Computed values

Compound & Symmetry & System & observed & Method & Remark & Result \\
\hline
PdSO4 & C2/c & As substituting for O (site 2 of 2), 1 in 32 & - & PBEsol & - & calculated max. energy gap near EF 0.438 eV; calculated HOMO-LUMO energy gap ΔEHL 0.438 eV \\
trititanium aluminide & P63/mmc, #194 & - & volume = 16.72 Å³/atom (300 K, diffraction) & PET-OMAD-S (machine-learned potential) & - & V/N 16.1 Å^3/atom \\
Cs2LiYI6 & Fm-3m, #225 & neutral V_Y center, supercell size: 40 atoms & - & HSE06 & doubtful & total spin magnetic moment of the cell 3 Bohr magnetons; max. atomic spin moment ms 0.270 Bohr magnetons \\
Ag3InGa3 & P63/mmc, #194 & (0001) surface, 7.1-Å-thick slab & - & PET-OMat-S (machine-learned potential) & - & surface energy γ 0.42 J/m^2 \\
MoAl4 & Cm, #8 & - & - & SevenNet-l3i5 (machine-learned potential) & - & formation energy from the elements -0.30 eV atom⁻¹ \\
Ba3Ga2Si2 & Immm, #71 & - & - & PBEsol & - & D(E) averaged from about 0.4 eV below to about 0.4 eV above EF 0.509 states/eV per atom \\
Cd2OTe & I-42d, #122 & neutral V_Cd center, supercell size: 32 atoms & - & HSE06 & - & D(E) averaged from about 0.4 eV below to about 0.4 eV above EF 0.029 states/eV per atom \\
LaSF & P-6m2 & (11-20) surface, 8.2 Å film & - & r²SCAN & - & surface energy γ 0.88 J/m^2 \\